When AgCd2InSe4 [Cm] (on the lattice of AgCd2GaSe4) is calculated with LAK, the calculated E_gap is 0.58 eV.
When Ti3TaCo4 [R-3m] is calculated with BEEF-vdW, the V/N is 13.4 A^3/atom.
We ran r²SCAN on LiZrPtIn [P4/nmm] and found that its E_form is -0.72 eV atom⁻¹.
We ran BEEF-vdW on AuCu2Mg [I-4m2] and found that its V/N is 15.4 A^3/atom.
When C28H15N5 [P-1] (at a pressure of 1.5 GPa) is calculated with HSE06+D3(BJ), the V/N is 9.3 A^3/atom. As measured, C28H15N5 (P-1) at ambient pressure has a volume of 10.91 Å³/atom (293 K, diffraction).
We ran HSE on FeRh3Ni3 [I4mm] (remark: doubtful: the cell isn't fully relaxed) and found that its E_form is -0.10 eV atom⁻¹.
When Na2In2S3Te [C2] is calculated with HSE, the E_form is -0.90 eV atom⁻¹.
When GdZnSi [P-6m2] is calculated with GGA-PBEsol, the calculated density is 7.157 g/cc, the average nearest-neighbour interatomic distance is 2.606 Å, the unit cell dimension a is 4.086 Å, the c-axis lattice parameter is 4.023 Å and the average nearest-neighbor distance at the 12-coordinate Gd site is 3.100 Å.
We ran r²SCAN on Ge4SiC [P3m1] (biaxial ε∥ = -2%, (0001) plane) and found that its density of states within about 0.2 eV of the Fermi energy is 0.128 states/eV per atom, its strain energy per atom is 9.862 meV atom⁻¹ and its average of the two in-plane principal stresses (tension taken as positive) is -4.092 GPa.
We ran AM05 on InNi8CuSn2 [P3m1] (fixed PdNi8CuSn2 cell) and found that its density of states within about 0.4 eV of the Fermi energy is 0.826 states/eV per atom.
We ran GGA-PBEsol on Hf3TiIr6 [Amm2] and found that its E_form is -0.66 eV atom⁻¹.
We ran GGA-PBEsol on WNi2 [Cmcm] and found that its density of states within about 0.2 eV of the Fermi energy is 0.733 states/eV per atom.
We ran HSE on Tl3AgH4 [Imm2] and found that its calculated E_gap is 0.62 eV.
We ran HSE on Ag3GeF7 [R3m] (+3% uniaxial strain along [11-20], other dimensions held) and found that its calculated E_gap is 2.65 eV.
When Nb2Ir2GaBi [I-42d] (fixed Nb2Co2GaBi cell) is calculated with r²SCAN+rVV10 (remark: doubtful), the hole effective mass (harmonic mean over directions) is 0.416 m0.
We ran r²SCAN on AuZn2Ag [P4/mmm] and found that its V/N is 15.7 A^3/atom. In experiments on AuZn2Ag (Fm-3m), the volume is 15.60 Å³/atom (diffraction).
When Co6AgAl2 [Fmmm] is calculated with HSE (remark: doubtful: it relaxed to a cell whose proportions differ from the given one's by over 8%), the V/N is 13.1 A^3/atom.
We ran PBEsol+DMFT on CoIr4Zn [P4/mmm] (fixed CoPt4Zn cell) and found that its largest persistent d-electron local moment in the paramagnet is 0.747 μ_B, its largest unscreened (instantaneous) d-shell local moment is 1.626 μ_B and its quasiparticle mass renormalisation is 1.490.
We ran GGA-PBEsol on W2Ni6SiGe3 [I4mm] and found that its E_form is -0.13 eV atom⁻¹.
When TiCoCu [I4mm] (at a pressure of 7.5 GPa) is calculated with r²SCAN, the ΔV/V0 is -4.180 %.
We ran MACE-MPA-0 (machine-learned potential) on Cu2Pd5 [C2/m] and found that its arithmetic mean of the Voigt and Reuss shear moduli is 48.93 GPa, its polycrystalline Young's modulus (Hill) is 132.0 GPa, its Poisson's ratio (Voigt–Reuss–Hill average) is 0.349, its polycrystalline P-wave velocity is 4.438 km/s, its aggregate shear-wave velocity VS is 2.137 km/s and its Debye temperature ΘD from the average sound velocity is 292.7 K.
When Pd4In3 [R-3] (+0.75% uniaxial strain along [1-100]) is calculated with PET-OMAD-S (machine-learned potential), the V/N is 16.8 A^3/atom.
We ran r²SCAN on TiNb2Mo [Immm] and found that its calculated E_gap is 0.00 eV.
When Ti3NbMn4 [C2/m] is calculated with GGA-PBEsol, the V/N is 13.0 A^3/atom.